First-principles data

## Sr2Nb2O7 (Cmc21)
HSEsol results
static permittivity: 48.7
measured: static permittivity = 42 (at 100 kHz)

## Mg4Nb2O9 (P-3c1)
r2SCANh results
static permittivity: 12.9
measured: static permittivity = 11 (ceramic, microwave frequency)

## Ca4GdO(BO3)3 (Cm)
revPBE+D3 results
static permittivity: 11.3
measured: static permittivity = 9.4 (along a, capacitance at 100 kHz)

## chalcopyrite CdSnP2 (I-42d)
HSE results
static permittivity: 12.4
measured: static permittivity = 11.8 (chalcopyrite, 300 K, unpolarized, infrared)

## ZnWO4 (P2/c)
r²SCAN results
static permittivity: 17.2
measured: static permittivity = 16.6

## aragonite CaCO3 (Pnma)
HSE results
static permittivity: 10.4
measured: static permittivity = 8.67 (aragonite, at 1 MHz)

## rock-salt CaS (Fm-3m)
r2SCANh results
static permittivity: 10.5
measured: static permittivity = 9.3

## CsCl-type CsI (Pm-3m)
HSE06+D3 results
static permittivity: 6.5
measured: static permittivity = 6.29 (low temperature)